Compound	Symmetry	Case	experimental value	Method	Remark	Result
TiTaMoAl	F-43m	-	-	AM05	doubtful: the average over energy may be far from the value at the Fermi level itself, and can even change the other way	average DOS within approximately ±0.2 eV of the Fermi level 0.362 states/eV per atom
Rb2Na2MgZn3As4	Fmm2	at 3 GPa	-	DFT (r2SCAN)	-	atomic volume 22.9 Å3/atom
Sc3HfNb2P6	C2/m	-	-	hybrid DFT (HSE06)	-	formation energy -1.35 eV/atom
Rb2InBiBr5Cl	P1	-	-	CAM-B3LYP	-	frequency of the highest optical mode at Γ in the computed cell 186.7 cm^-1; Rb2InBiCl6–Rb2InBiBr6 mixing energy (R3 endmembers as reference) 0.195 meV per atom
Zr5Cd	Cmmm	-	-	hybrid DFT (HSE06)	-	lowest optical-branch frequency at the BZ center (negative for an imaginary mode) 85.96 cm^-1
Si	C2/m	-1% uniaxial strain along [100]	unstrained Si (diamond cubic, Fd-3m): thermal conductivity 150 W/(m K) (300 K)	DFT (PBEsol)	-	lowest optical-branch frequency at the BZ center (negative for an imaginary mode) 70.37 cm^-1; average lattice thermal conductivity at 300 K 47.09 W/m·K; orientation-averaged phonon thermal conductivity at 300 K for isotopically pure material 48.50 W/m·K
Cu2CdSiS4	Pc	-	-	DFT (PBEsol)	-	formation energy -0.55 eV/atom
Mg4HgO5	I4/m	-	-	hybrid DFT (HSE06)	-	electron effective mass 0.32 m0
SrCa3Rh6Mg2	R3m	-	-	rev-vdW-DF2	doubtful: the average over energy may be far from the value at the Fermi level itself, and can even change the other way	average DOS within approximately ±0.4 eV of the Fermi level 0.929 states/eV per atom
Al3PSb2	Imm2	(001) in-plane biaxial strain of +4.5%	-	DFT (r2SCAN)	-	lattice parameter a 4.386 angstrom; lattice parameter b 13.17 angstrom; c lattice constant 5.665 angstrom; density 3.607 g/cm3; average distance from each atom to its closest neighbor 2.515 angstrom; distance from antimony to the closest atom in its first coordination shell 2.679 angstrom
GaSn	C2/m	-	-	DFT (PBEsol)	doubtful	avg. Fermi velocity vF 13.02 10⁵ m/s
Mg2Si	Fm-3m	-3.6% uniaxial strain along [001]	unstrained Mg2Si (Fm-3m): smallest direct gap 2.17 eV (roughly, at 77 K, by reflectivity)	TASK	-	theoretical minimum vertical band gap 2.794 eV